First-principles data

| Formula | Space group | Case | Theory | Remark | Result | expt. |
|---|---|---|---|---|---|---|
| InCrS3 | R-3, rhombohedral | - | r2SCAN | - | calculated bandgap energy 1.42 eV | - |
| V2WO8 | Pmmn, orthorhombic | - | r²SCAN, of the electrons alone, at long wavelengths | - | birefringence 0.522; refr. index 2.356 | - |
| SrZrN2 | R-3m, rhombohedral | - | HSE06 | - | net spin moment 0.00 Bohr magnetons per atom | - |
| SrZn2P2 | P-3m1, trigonal | temperature: 300 | r2SCAN | - | r2SCAN BTE lattice thermal conductivity along c at 300 K 6.01 W/mK | - |
| Ba2Sc2O4(CO3) | P-3m1, trigonal | - | r2SCAN | - | mean atomic volume 14.8 Å³/atom | - |
| cadmium oxide | F-43m, cubic | temperature: 300 | Boltzmann equation in r²SCAN | without scattering by electrons | directionally averaged lattice contribution to the thermal conductivity at 300 K (DFT, r2SCAN) 15.7 W/mK; minimum principal component of κph(300 K) from the BTE at the r²SCAN level 15.72 W/mK; highest-to-lowest directional ratio of lattice thermal conductivity κl at 300 K obtained by solving the BTE with r2SCAN force constants 1.00 | - |
| Fe7Co2 | P-3m1, trigonal | - | r²SCAN+DMFT at 600 K with a fixed double counting, paramagnetic, with an assumed rate for phonons | - | paramagnetic DMFT Seebeck coefficient at 600 K 0.0 μV/K | - |
| Sn4S5 | I4/m | (130) surface | r²SCAN+rVV10 | - | electron work function 4.86 eV | - |
| trifluorosulfonium tetrafluoroborate | P31c, trigonal | - | r²SCAN+rVV10 | - | net spin moment 0.00 Bohr magnetons per atom | - |
| magnesium silicon nitride | P4_12_12, tetragonal | (100) surface plane | r2SCAN | - | surface energy 1.68 J m-2 | - |
| Nb6RhAl | Pm-3, cubic | (211) surface plane | r2SCAN | - | electron work function 4.00 eV | - |
| NbPTe | Immm, orthorhombic | (011) surface plane | r²SCAN+rVV10 | - | surface energy 0.49 J m-2 | - |
| CsLaZnTe3 | Cmcm | - | r2SCAN | - | mean atomic volume 39.8 Å³/atom | volume 37.97 Å³/atom (153 K, diffraction) |
| Y9Sn4Se10 | Cm, monoclinic | - | r2SCAN | - | width of the photon-energy interval showing hyperbolic behaviour 0.79 eV; chroma C* 2; CIELAB lightness 58; color coordinate a* -2; b* color value (+ yellow, − blue) 1; smallest principal value of ħω_p 0.08 eV | - |
| SiB2O5 | C2221 | - | r2SCAN | - | formation enthalpy -2.67 eV per atom | - |
| ScAg4 | I4/m, tetragonal | - | r2SCAN | - | net spin moment 0.00 Bohr magnetons per atom | - |
| LiIn3AlP3TeS | Imm2, orthorhombic | - | r²SCAN+rVV10 | - | formation enthalpy -0.64 eV per atom | - |
| Sc2InC MAX phase | - | - | r2SCAN | - | formation enthalpy -0.68 eV per atom | - |
| Na4ScAs | P4/nmm | (111) surface | r2SCAN | - | surface energy 0.34 J m-2 | - |
| MgBe5N4 | R3m | (01-18) surface | r2SCAN | may be polar | surface energy 1.60 J m-2 | - |
| Te3Se3 | R3, rhombohedral | carriers: holes, per-atom: 0.1 | r2SCAN | - | r2SCAN Tc for p-type doping of 0.1 holes per atom 12.7 K; anisotropic Tc at a doping of 0.1 holes per atom (r2SCAN) 12.8 K; r2SCAN λep at a hole doping of 0.1 h⁺/atom 2.18; Allen–Dynes log-average phonon frequency (0.1 holes/atom, r2SCAN) 5.9 meV | - |
| LiCuSb | F-43m, cubic | - | r2SCAN | - | electrical resistivity of a square nanowire 8 nm wide at 300 K (r2SCAN) 19.5 uOhm cm | - |
| L12 VRh3 | - | spin-orbit: if heavy | linear response in r²SCAN | - | electron-phonon coupling parameter λel-ph 0.29 | - |
| MgAlSbTe | Pna2_1, orthorhombic | (110) surface plane | r2SCAN | - | surface energy 0.35 J m-2 | - |
| La2AsTe | R-3m, rhombohedral | spin-orbit: if heavy | the Boltzmann equation for a metal (r²SCAN, scaled by Ziman's formula, with PBEsol's spin-orbit correction) | - | Ziman resistivity ρe-ph at T = 77 K (r²SCAN plus SOC correction, if any) 5.35 uOhm cm | - |
| cadmium diphosphide | I4_122, tetragonal | - | r2SCAN | - | crystallographic density Dx 4.30 g/cm³; energy relative to the most stable decomposition products 20 meV/atom; energy of cohesion 2.80 eV per atom | CdP2 (α, Pna21): density 4.18 g/cm³ (single crystal, X-ray) |
| LaAlGeO5 | Pbam, orthorhombic | - | r2SCAN | - | mean atomic volume 11.5 Å³/atom | - |
| α-PdCl2 | Pnnm | - | r2SCAN | - | bulk elastic modulus 14 GPa | - |
| BeMoO4 | P3121 | (10-12) surface | r2SCAN | - | surface energy 0.50 J m-2 | - |
| CaB3C | P4/mbm | - | r2SCAN | - | rms group velocity of electrons at the Fermi energy 7.15 10⁵ m/s; a-axis plasma energy ħω_p 3.65 eV; plasma frequency along the b axis 3.65 eV; ħω_p,c 4.54 eV | - |
| CoIrSb6 | C2/m, monoclinic | - | r2SCAN | - | formation enthalpy -0.27 eV per atom | - |
| ullmannite-type IrSbSe | P213 | - | r2SCAN | - | crystallographic density Dx 10.80 g/cm³; energy relative to the most stable decomposition products -118 meV/atom; energy of cohesion 4.60 eV per atom | density 11.04 g/cm³ (pyrite type, 298 K, ordered, X-ray density) |